Calculations on Ga2SeS in R3m with PBE+D3(BJ) yield an E_form of -0.64 eV/atom.
With MACE-MPA-0 (machine-learned potential), we obtain for the Na-Mg-Au compound Na4MgAu in I422 a softest optical mode frequency at q = 0 (negative if unstable) of 34.80 cm-1.
Calculations on 4H-zinc selenide in P63mc with RPBE yield a theoretical lowest direct band-gap energy E_dir of 1.192 eV. Measurements on ZnSe (F-43m) find a band gap of 2.6 eV (300 K).
With PBE+D4, we obtain for cubic aluminum nitride in F-43m (-0.75% uniaxial strain along [111]) a static dielectric constant κ of 8.3. When AlN (F-43m) is measured, the static permittivity is 8.07 (film, from the ellipsometric dielectric function).
Calculations on Cu2GeTe3 (copper germanium telluride) in Imm2 (+2% biaxial strain in the (100) plane) with DFT (PBEsol) yield a length of lattice vector a of 4.192 Å, a cell length b of 12.81 Å, a unit-cell edge length c of 5.983 Å, a mass density of 6.021 g/cm^3, a mean nearest-neighbour (NN) spacing of 2.561 Å and a smallest first-neighbour distance of germanium of 2.645 Å. Experimentally, Cu2GeTe3 (Imm2) has a = 4.212 Å (X-ray powder diffraction, on the paper's own axes). Experimentally, unstrained Cu2GeTe3 (phase not stated) has a density of 5.92 g/cm³.
Calculations on SiO2 in P6422 (-0.5% uniaxial strain along [11-20]) with DFT (PBEsol) yield a ΔE vs. the undeformed cell of 0.154 meV/atom and an axial stress under uniaxial loading (tensile positive) of -0.612 GPa.
Calculations on the V-Ga-Pb compound V6GaPb in Pm-3 with SCAN yield a mean density of states in a window of roughly ±0.2 eV centred on E_F of 1.365 states/eV per atom, a spin polarisation of the electronic states near the Fermi level of -43.53 % and a largest local magnetic moment (spin contribution) of 0.308 μB.
With r2SCAN meta-GGA, we obtain for the palladium nickel silicide PdNiSi4 in R-3m a mean density of states in a window of roughly ±0.2 eV centred on E_F of 0.313 states/eV per atom.
With WC, we obtain for the sodium lutetium titanium oxide NaLuTi2O6 in Amm2 (at 7.5 GPa) a harmonic average of the effective mass of holes over crystal directions of 1.335 m_e.
With rev-vdW-DF2, we obtain for the calcium zinc bromide CaZnBr4 in P2/m a mass density of 4.103 g/cm^3, a mean nearest-neighbour (NN) spacing of 2.708 Å, a length of lattice vector a of 6.263 Å, a cell length b of 3.953 Å, a unit-cell edge length c of 6.950 Å and a β (conventional cell) of 90.38 °.
Calculations on Ag2S (silver sulfide) in Fm-3m with B3LYP (remark: doubtful: the k-mesh, or the interpolation on it, may be too coarse) yield a theoretical E_g of 0.42 eV. In the lab, Ag2S (P21/c) shows a band gap of 1.14 eV.
Calculations on Sr2NbSnO6 in P4/mmm (at 6 GPa) with DFT (PBE) yield a volume of 13.6 A^3/atom.
With MS2, we obtain for the hafnium zirconium niobium nitride HfZrNbN3 in Imm2 (+2.25% biaxial strain in the (100) plane) a mean density of states in a window of roughly ±0.2 eV centred on E_F of 0.361 states/eV per atom.
Calculations on wurtzite lithium fluoride in P63mc (+2% biaxial strain in the (11-20) plane) with WC yield a volume of 10.7 A^3/atom. In the lab, unstrained LiF (Fm-3m) shows a volume of 8.17 Å³/atom (diffraction).
With PET-OMat-S (machine-learned potential), we obtain for the strontium manganese bismuth oxide Sr2MnBiO6 in Fm-3m a softest optical mode frequency at q = 0 (negative if unstable) of -161.9 cm-1.
With HSE06@PBE, we obtain for ordered Mg0.375Zn0.25Cd0.375Se in Pm a theoretical lowest direct band-gap energy E_dir of 2.122 eV.
With LAK, we obtain for the tin silicide SnSi5 in I-4m2 an E_form of 0.12 eV/atom.
Calculations on ordered Zr0.5Hf0.5O2 in P-4m2 with DFT (PBE) yield a volume of 11.4 A^3/atom.
With DFT (PBE), we obtain for the nickel bismuth antimonide Ni2BiSb in P-6m2 (on the lattice of Pd2BiSb) a mean nearest-neighbour (NN) spacing of 2.734 Å and a Ni-site bond length averaged over the 8 nearest neighbours of 2.850 Å.
Calculations on Sc2CH2 in I-4m2 with DFT (PBEsol) (remark: without LO-TO splitting) yield a highest optical phonon frequency at Γ of 1656 cm-1.
With DFT (PBEsol), we obtain for CdCuGeSiO6 in R3 a mean density of states in a window of roughly ±0.2 eV centred on E_F of 0.310 states/eV per atom, a spin polarisation of the electronic states near the Fermi level of -99.42 % and a largest local magnetic moment (spin contribution) of 0.598 μB.
With DFT (PBE), we obtain for the cadmium manganese oxide CdMnO2 in R-3m (+1.5% biaxial strain in the (0001) plane) (remark: not the ground state) a length of lattice vector a of 3.313 Å, a unit-cell edge length c of 15.86 Å, a mass density of 6.585 g/cm^3, a mean nearest-neighbour (NN) spacing of 2.288 Å, a smallest first-neighbour distance of manganese of 2.247 Å and a longest Mn–X distance (X = first-shell neighbor) of 2.247 Å.
Calculations on the indium aluminum antimonide In6AlSb7 in R3 (on the lattice of Ga6AlSb7) with DFT (PBE) yield a mean nearest-neighbour (NN) spacing of 2.657 Å and an In-site bond length averaged over the 4 nearest neighbours of 2.716 Å.
With DFT (PBEsol), we obtain for ordered Si0.5Ge0.5 in P63/mmc a bulk elastic modulus of 81 GPa.
Calculations on ordered Sn0.5Ge0.5Sb2S4 in Cm with DFT (PBE) yield a volume of 26.3 A^3/atom.
With DFT-LDA, we obtain for PbSiC2 in P3m1 an E_form of 0.81 eV/atom.
With r2SCAN meta-GGA, we obtain for B2 MgLu a mean density of states in a window of roughly ±0.2 eV centred on E_F of 0.940 states/eV per atom and a Fermi velocity averaged over the Fermi surface of 4.616 10⁵ m/s.
Calculations on zinc-blende GaN in F-43m (+0.75% biaxial strain in the (001) plane) with MACE-MPA-0 (machine-learned potential) yield a volume of 11.8 A^3/atom. Experiment gives unstrained GaN (P63mc) a volume of 11.52 Å³/atom (diffraction).
Calculations on the titanium tantalum palladium germanide Ti2TaPd3Ge3 in Amm2 with LAK yield a volume of 16.3 A^3/atom.
With DFT (PBE), we obtain for the Ir-Au-Ag compound IrAuAg2 in Pmm2 a volume of 16.8 A^3/atom.
With LAK, we obtain for WMo3STe7 in Pm a theoretical E_g of 0.00 eV.
With MACE-MPA-0+D3(BJ) (machine-learned potential), we obtain for ordered Cd0.25Zn0.75O in R3m (-0.75% biaxial strain in the (0001) plane) a volume of 13.0 A^3/atom.